DFT results

| formula | symmetry | functional | atomic volume [A^3/atom] | lab value |
|---|---|---|---|---|
| rhombohedral Y2Fe5Co12 | R-3m, rhombohedral | r²SCAN | 12.9 | - |
| tetragonal Ta4Zn5 | I4/mmm, tetragonal | r²SCAN | 15.9 | - |
| orthorhombic MnCu14Au | Amm2, orthorhombic | r²SCAN | 12.1 | - |
| orthorhombic K3Na2SiP3 | Cmce, orthorhombic | r2SCAN+rVV10 | 25.3 | - |
| FeRh14Zn | Amm2 | r²SCAN | 13.7 | - |
| SmDyEr2N4 | P2/m | r²SCAN | 14.7 | - |
| orthorhombic CeYTe6 | Amm2, orthorhombic | r2SCAN+rVV10 | 30.7 | - |
| Co5Ru | Amm2 | r²SCAN | 11.3 | - |
| monoclinic K2CeMgTe4 | P2/m, monoclinic | r2SCAN+rVV10 | 34.5 | - |
| monoclinic K2MgSnBr6 | P21/c, monoclinic | r2SCAN+rVV10 | 31.1 | - |
| tetragonal Sr2Ag4InGa3 | P-4m2, tetragonal | r²SCAN | 22.7 | - |
| tetragonal YMg4Pd15 | P4/mmm, tetragonal | r²SCAN | 15.6 | - |
| trigonal PbPuRuO6 | P-31c, trigonal | r²SCAN | 15.0 | - |
| monoclinic KSrTiBr6 | Cc, monoclinic | r2SCAN+U+rVV10 | 30.7 | - |
| monoclinic TlSrO2Br | P21/m, monoclinic | r2SCAN+rVV10 | 24.3 | - |
| tetragonal SrSc2Pt2 | I4/mmm, tetragonal | r²SCAN | 23.3 | - |
| Zr6GaTe | I4/mmm | r²SCAN | 21.6 | - |
| tetragonal La4SnTe3 | I4/mmm, tetragonal | r2SCAN+rVV10 | 34.2 | - |
| tetragonal ScTiAu4Ga2 | P4/mmm, tetragonal | r²SCAN | 17.1 | - |
| hexagonal Mn2GeC | P63/mmc, hexagonal | r²SCAN | 11.2 | - |
| tetragonal Mg2Pd2In | P4/mbm, tetragonal | r²SCAN | 17.9 | - |
| monoclinic Cr2Te4O11 | P21/c, monoclinic | r2SCAN+U | 15.1 | volume = 14.93 Å³/atom (diffraction) |
| Sr6MgAu | Amm2 | r²SCAN | 46.3 | - |
| cubic Fr2NaAmF6 | Fm-3m, cubic | r²SCAN | 19.9 | - |